Crystal, Space group, Case, Functional, Cell volume per atom [Å^3/atom], measured
C6H16ClN, P31c, at 2 GPa, r2SCAN+D3(BJ), 7.5, "C6H16ClN (P31c) at ambient pressure: volume = 8.60 Å³/atom (120 K, diffraction)"
tetragonal OsIn3, "P4_2/mnm, no. 136", -, r2SCAN+rVV10, 22.5, -
Pt3PdSe8, R-3m, -, r2SCAN+D3(BJ), 22.3, -
tetragonal PbHgTe2, "P4/mmm, no. 123", -, BEEF-vdW, 33.3, -
tetragonal In2GaBSb4, "I-42m, no. 121", -, DFT (r2SCAN), 28.7, -
cubic Nb2TaMo, "Fm-3m, no. 225", -, SevenNet-l3i5 (machine-learned potential), 17.5, -
trigonal ordered K0.5Na0.5Zn0.5Cd0.5Sb0.5As0.5, "P3m1, no. 156", -, DFT (r2SCAN), 27.5, -
cubic BaTiO3, Pm-3m, -0.8% biaxial strain in the (001) plane, DFT (r2SCAN), 12.6, unstrained BaTiO3 (Pm-3m): volume = 12.86 Å³/atom (diffraction)
trigonal BaMnWO6, "P312, no. 149", -, DFT-PBEsol, 14.2, -
tetragonal Hf2RhHg3, "P4mm, no. 99", -, DFT (r2SCAN), 19.9, -
tetragonal W2RuCo, "P4/mmm, no. 123", -, DFT-PBEsol, 13.7, -
GeBi2S2Te2, Pmm2, at 0.5 GPa, r2SCAN+D3(BJ), 29.6, -